Calculated properties

* VZrC₂ in P6̄m2, at the lattice parameters of VTaC₂: PBEsol density of states within about 0.2 eV of the Fermi energy 0.302 states/eV per atom, average Fermi velocity 4.545 10⁵ m/s, directionally averaged bare plasma frequency 3.869 eV, ħω_p,ab 2.836 eV, bare c-axis plasma frequency ωp,c 5.369 eV, direction-averaged resistivity scaling figure of merit (ρ0λ) 16.48 10⁻¹⁶ Ω m²
* YGaN₂ in P3m1: PBEsol cell volume per atom 15 Å³/atom
* YAl₂ in Fd3̄m: r2SCAN e-ph coupling constant 0.351, average distance an electron travels between collisions at 300 K 7.637 nm
* δ-TiH₂: r2SCAN cell volume per atom 7 Å³/atom; vs experimental value: volume 7.42 Å³/atom (diffraction)
* TaWN in P3m1: PBEsol intrinsic resistivity at 300 K 35 micro-ohm cm
* MgGeN2 in R-3m: PBEsol c13 53.92 GPa, c33 432.3 GPa, c44 130.7 GPa, ν (Hill average) 0.193, longitudinal sound velocity vl (polycrystalline) 8.555 km s⁻¹, transverse acoustic velocity vT in polycrystalline form 5.275 km s⁻¹
* ordered YAs₀.₂₅P₀.₇₅ in Pm3̄m: PET-OMAD-S (machine-learned potential) cell volume per atom 22 Å³/atom
* ZrWC₂ in P6̄m2: PBEsol Debye temperature from elastic wave velocities 560.6 K
* ordered In₀.₅Al₀.₅P in P3m1, under biaxial strain of -4.5% in the (0001) plane: PBEsol mh* (harmonic average over directions) 0.291 m_e, Hill shear modulus 36.50 GPa, Young's modulus E in the Hill approximation 97.29 GPa, c11 151.4 GPa, c12 75.12 GPa
* Ga₂AlSbAs₂ in I4̄m2: PBEsol (remark: without LO-TO splitting) ω_max(Γ) 354 cm-1
* PtCu₂Al in P3̄m1: r2SCAN direction-averaged resistivity scaling figure of merit (ρ0λ) 9.059 10⁻¹⁶ Ω m², in-plane ρλ product 7.180 10⁻¹⁶ Ω m², product of resistivity and electron mean free path along the c direction 19.01 10⁻¹⁶ Ω m², ν (Hill average) 0.323, longitudinal sound velocity vl (polycrystalline) 4.915 km s⁻¹, transverse acoustic velocity vT in polycrystalline form 2.513 km s⁻¹
* BaAgTeF in P4/nmm: PBEsol (remark: without LO-TO splitting) ω_max(Γ) 238 cm-1
* ZnGeN2 in R-3m, +1.2% biaxial strain in the (0001) plane: RPBE theoretical VBM–CBM gap 0.5 eV; vs experimental value: unstrained ZnGeN2 (Pna21): band gap 3.3 eV (approximate value)
* shandite-type Ni₃Sn₂S₂ in R3̄m, +1.5% biaxial strain in (0001), no Poisson relaxation: LDA theoretical VBM–CBM gap 0.0 eV; vs experimental value: unstrained Ni3Sn2S2 (R-3m): band gap 0 eV (metallic, no gap)
* ordered Sc₀.₅In₀.₅N in P4/mmm, superlattice period 1 + 1: r2SCAN Hill shear modulus 126.5 GPa, Young's modulus E in the Hill approximation 312.8 GPa, ν (Hill average) 0.237, longitudinal sound velocity vl (polycrystalline) 7.550 km s⁻¹, transverse acoustic velocity vT in polycrystalline form 4.435 km s⁻¹, Debye temperature from elastic wave velocities 637.1 K
* GaB₃P₄ in P4̄3m: r2SCAN+D3(BJ) cell volume per atom 14 Å³/atom
* MgO in Fm-3m, at 4.5 GPa: B3LYP theoretical VBM–CBM gap 7.2 eV; vs experimental value: MgO (Fm-3m) at ambient pressure: band gap 7.8 eV
* cubic CaF₂, +2% biaxial strain in (111), no Poisson relaxation: PBEsol average electron effective mass 0.55 m_e
* L12 Cu3Pd in Pm-3m: PET-OMAD-S (machine-learned potential) bulk modulus B 165 GPa
* beta-BaCu₂S₂: r2SCAN (remark: doubtful) mh* (harmonic average over directions) 0.495 m_e
* bcc Rb: PBEsol D_calc 1.647 g cm⁻³, mean nearest-neighbour (NN) spacing 4.819 Å, a-axis lattice constant 5.565 Å, average nearest-neighbor distance at the 8-coordinate Rb site 4.819 Å; vs experimental value: density 1.53 g/cm³ (at STP), a = 5.605 Å (bcc)
* YAlN₂ in P3m1: PBEsol low-frequency dielectric constant 12
* rock-salt CaTe in Fm-3m, at 8 GPa: GW (G0W0 from PBE) theoretical Eg^dir 3.515 eV
* ZnO in F4̄3m, +1.2% [110] uniaxial strain: PBEsol cell volume per atom 12 Å³/atom; vs experimental value: unstrained ZnO (P63mc): volume 11.90 Å³/atom (293 K, diffraction)
* AuIn2 in Fm-3m, +3% biaxial strain in the (111) plane: RPBE density of states within about 0.2 eV of the Fermi energy 0.387 states/eV per atom, average Fermi velocity 10.97 10⁵ m/s, mean in-plane normal stress in the tension-positive convention 1.926 GPa
* BeZnS₂ in P3m1, -1% [0001] uniaxial strain: PBEsol mean transverse normal strain 0.237 %
* Hf2TiNbN4 in I-4m2: PET-MAD-S 1.6 (machine-learned potential) (remark: without LO-TO splitting) ω_max(Γ) 546 cm-1
* Ti2CGa MAX phase in P63/mmc: PBE cell volume per atom 14 Å³/atom
* NiSi2 in Fm-3m, at 6 GPa: GFN1-xTB (tight binding) lowest optical phonon frequency at Γ (imaginary shown as negative) 205.2 cm-1
* TiWC in P3m1: PBEsol bulk modulus B 257 GPa
* ordered Mg₀.₇₅Hg₀.₂₅Se in P4̄3m: rev-vdW-DF2 cell volume per atom 28 Å³/atom
* WC-type NbN, under 3 GPa: PBEsol (remark: doubtful) bare c-axis plasma frequency ωp,c 1.438 eV; vs experimental value: NbN (Fm-3m): plasma energy 8.89 eV (film, Drude-Lorentz fit to a published dielectric function)